Computed values

Task: estimate the GGA-PBEsol result for orthorhombic P2 Zn1 in Pna2₁, No. 33.
Answer: mean atomic volume 19.4 A^3/atom
When P2 Zn1 (P41212) is measured, the volume is 19.99 Å³/atom (diffraction).

Task: estimate the SOGGA11 result for trigonal O2 Sb1 Ti3 in P-3m1, No. 164.
Answer: mean atomic volume 13.2 A^3/atom

Task: estimate the r²SCAN result for tetragonal As1 La2 N1 in P4/nmm, No. 129.
Answer: mean atomic volume 25.0 A^3/atom

Task: estimate the HSE12 result for Rh2Sn3Pb in Fmm2.
Answer: mean atomic volume 19.9 A^3/atom

Task: estimate the GGA-PBEsol result for rhombohedral As7 B1 Ga6 in R3m, No. 160.
Answer: mean atomic volume 21.4 A^3/atom

Task: estimate the PET-OMat-S (machine-learned potential) result for monoclinic Hf1 Ni3 Pd1 Sb4 Zr2 in Pm, No. 6 (under biaxial strain of +1.6% in the (001) plane).
Answer: mean atomic volume 19.9 A^3/atom

Task: estimate the GGA-PBEsol result for Zn3STe2 in P3m1 (-0.5% uniaxial strain along [1-100]).
Answer: mean atomic volume 24.9 A^3/atom

Task: estimate the HSE06+D3 result for monoclinic C₂₂H₁₄N₂ in P2₁/c, No. 14.
Answer: mean atomic volume 9.3 A^3/atom
As measured, it has a volume of 9.59 Å³/atom (293 K, diffraction).

Task: estimate the vdW-DF-C09 result for rhombohedral S2 Sn1 in R-3m, No. 166.
Answer: mean atomic volume 22.5 A^3/atom

Task: estimate the GGA-PBEsol result for monoclinic As4 B1 Ga1 K6 in C2, No. 5.
Answer: mean atomic volume 33.1 A^3/atom

Task: estimate the PET-OMAD-S (machine-learned potential) result for RbCuMgS2 in Cmme.
Answer: mean atomic volume 23.6 A^3/atom

Task: estimate the r2SCAN+rVV10 result for trigonal Ba3 Co1 Cu2 La6 in P-31m, No. 162 (P-31m configuration, 33% heteroatomic pairs).
Answer: mean atomic volume 37.5 A^3/atom

Task: estimate the HSE result for trigonal Al2 O6 Te1 in P-31m, No. 162 (under biaxial strain of +3% in the (11-20) plane).
Answer: mean atomic volume 9.6 A^3/atom

Task: estimate the r²SCAN result for CdZn4S2Se3 in Imm2 (-2% biaxial strain in the (100) plane).
Answer: mean atomic volume 22.0 A^3/atom

Task: estimate the GGA-PBEsol result for orthorhombic F1 Mn1 N1 in Pmn2₁, No. 31 (P = 8 GPa) (remark: doubtful: it relaxed to a cell whose proportions differ from the given one's by over 8%).
Answer: mean atomic volume 9.2 A^3/atom

Task: estimate the r2SCAN+D3(BJ) result for C10H6As4O4 in Fmmm (remark: doubtful).
Answer: mean atomic volume 14.7 A^3/atom

Task: estimate the r²SCAN result for tetragonal Cu1 Sb2 Sn1 in I-42d, No. 122 (under biaxial strain of +1.5% in the (001) plane).
Answer: mean atomic volume 29.8 A^3/atom

Q: What does GGA-PBEsol give for tetragonal H2 I4 K1 Rb1 in I4, No. 79?
A: The mean atomic volume is 35.1 A^3/atom.

Q: What does r2SCAN+D3(BJ) give for rhombohedral Ag2 La4 Mg1 Zn1 in R-3m, No. 166?
A: The mean atomic volume is 27.6 A^3/atom.

Q: What does r2SCAN+D3(BJ) give for rhombohedral At3 Bi1 in R-3, No. 148?
A: The mean atomic volume is 46.0 A^3/atom.

Task: estimate the GGA-PBEsol result for tetragonal Ba1 Cu1 Ga3 in I4mm, No. 107.
Answer: mean atomic volume 20.9 A^3/atom

Task: estimate the GFN1-xTB (tight binding) result for orthorhombic Al1 In5 P5 Sb1 in Pmm2, No. 25.
Answer: mean atomic volume 26.5 A^3/atom

Q: What does GGA-PBEsol give for monoclinic Al6 As1 Ga2 N4 Sb3 in Cm, No. 8?
A: The mean atomic volume is 18.1 A^3/atom.

Task: estimate the HSE result for monoclinic O6 Pb1 Sr2 Zr1 in C2/m, No. 12.
Answer: mean atomic volume 14.2 A^3/atom

Task: estimate the GGA-PBEsol result for tetragonal Ge1 Pt1 Si1 in P4/nmm, No. 129.
Answer: mean atomic volume 17.0 A^3/atom

Q: What does PET-OMat-S (machine-learned potential) give for monoclinic Al2 Fe6 N1 P1 in C2/m, No. 12?
A: The mean atomic volume is 11.7 A^3/atom.

Task: estimate the r2SCAN+SOC result for cubic B1 N3 Zr4 in Pm-3m, No. 221 (P = 4 GPa).
Answer: mean atomic volume 12.4 A^3/atom

Q: What does PET-OMat-S (machine-learned potential) give for rhombohedral C3 Ta2 V1 W1 in R3m, No. 160?
A: The mean atomic volume is 11.5 A^3/atom.

Q: What does PET-MAD-S 1.6 (machine-learned potential) give for Y2SeO6 in I-42m (-3% biaxial strain in the (110) plane)?
A: The mean atomic volume is 13.0 A^3/atom.

Q: What does r²SCAN give for Cu2HgSnSeTe3 in Ama2?
A: The mean atomic volume is 28.9 A^3/atom.

Q: What does HSE give for monoclinic Ba1 O3 Ti1 in P2₁/m, No. 11?
A: The mean atomic volume is 19.2 A^3/atom.
Measurements on Ba1 O3 Ti1 (R3m) find a volume of 12.83 Å³/atom (diffraction).

Task: estimate the r²SCAN result for rhombohedral Ca1 Ge1 In2 O6 in R3, No. 146 (R3 configuration, 60% heteroatomic pairs).
Answer: mean atomic volume 12.7 A^3/atom